SevenNet-l3i5 (machine-learned potential) predicts that MgZnCd2O4 (Amm2) has a V/N of 15 Å^3/atom.
r²SCAN gives PtGa (P213) a V/N of 15 Å^3/atom.
r²SCAN gives ordered Cd0.6Zn0.3Hg0.1Se0.2Te0.8 (C2) a V/N of 32 Å^3/atom.
SevenNet-0 (machine-learned potential) gives TiNbO4 (Cmmm) a V/N of 11 Å^3/atom.
MACE-MPA-0 (machine-learned potential) gives ordered Ga0.75Al0.25P0.5As0.5 (Cm) a V/N of 22 Å^3/atom.
LDA gives TiO2 (Pnma) a V/N of 16 Å^3/atom. As measured, TiO2 (P42/mnm) has a volume of 10.39 Å³/atom (diffraction).
PBEsol gives MnFe2Ni3 (P2/m) a V/N of 11 Å^3/atom.
PBEsol gives SrIn2 (P6_3/mmc) a V/N of 29 Å^3/atom.